compound	space group	system	measured	method	remark	result
Zn<sub>5</sub>MgO<sub>6</sub>	R3	-	-	revPBE	-	calculated maximum gap around the Fermi energy 1.403 eV; calculated energy gap between occupied and unoccupied states 1.403 eV
Sn<sub>2</sub>Si<sub>3</sub>C<sub>5</sub>	Cm	-	-	HSE06@PBE	-	calculated maximum gap around the Fermi energy 1.870 eV; calculated energy gap between occupied and unoccupied states 1.870 eV
Al<sub>5</sub>P<sub>4</sub>As	Cm	-	-	HSE06	-	calculated maximum gap around the Fermi energy 2.141 eV; calculated energy gap between occupied and unoccupied states 2.141 eV
WMoS4	-	Ga substituting for W in a sheet, 25% Ga	-	TPSS	doubtful: the moment doesn't fit the electron count, so bands are partly filled on this k-mesh	calculated maximum gap around the Fermi energy 0.943 eV; calculated energy gap between occupied and unoccupied states 0.000 eV
SnTiSe<sub>4</sub>	P3m1	neutral Sn<sub>i</sub> defect, simulation box of 24 atoms	-	HSE06	doubtful: the moment doesn't fit the electron count, so bands are partly filled on this k-mesh	calculated maximum gap around the Fermi energy 0.338 eV; calculated energy gap between occupied and unoccupied states 0.000 eV; cell spin magnetic moment 0.500 Bohr magnetons; largest on-site spin moment 0.171 Bohr magnetons
GeSi5N8	Pm	-	-	PBEsol	-	calculated maximum gap around the Fermi energy 3.998 eV; calculated energy gap between occupied and unoccupied states 3.998 eV
SnGe<sub>2</sub>N<sub>4</sub>	Cc	Fe<sub>Ge</sub> defect (site 2 of 2), with 25% iron	-	HSE06	-	calculated maximum gap around the Fermi energy 1.460 eV; calculated energy gap between occupied and unoccupied states 0.000 eV; cell spin magnetic moment 4 Bohr magnetons; largest on-site spin moment 3.886 Bohr magnetons
Al5P3As2	R3m	-	-	PBE	-	calculated maximum gap around the Fermi energy 1.423 eV; calculated energy gap between occupied and unoccupied states 1.423 eV
KO<sub>4</sub>I	I4<sub>1</sub>/a	S<sub>I</sub> defect, 1 of 4 replaced	-	PBE	-	calculated maximum gap around the Fermi energy 2.561 eV; calculated energy gap between occupied and unoccupied states 0.183 eV
wurtzite aluminum nitride	-	P<sub>N</sub> defect, 1 of 18 replaced	undoped AlN (P63mc): band gap = 6.02 eV (298 K, direct)	PBE	-	calculated maximum gap around the Fermi energy 3.049 eV; calculated energy gap between occupied and unoccupied states 3.049 eV
SiSSe	P3m1	Al<sub>Si</sub> defect, 1 of 9 replaced	-	PBE+D3	doubtful: the moment doesn't fit the electron count, so bands are partly filled on this k-mesh	calculated maximum gap around the Fermi energy 0.548 eV; calculated energy gap between occupied and unoccupied states 0.000 eV
BaCd2P2	P-3m1	neutral Cd vacancy, 30-atom cell	undoped BaCd2P2 (P-3m1): band gap = 1.51 eV (extrapolated with Varshni's formula, for 0 K, by photoluminescence)	PBE	-	calculated maximum gap around the Fermi energy 0.640 eV; calculated energy gap between occupied and unoccupied states 0.000 eV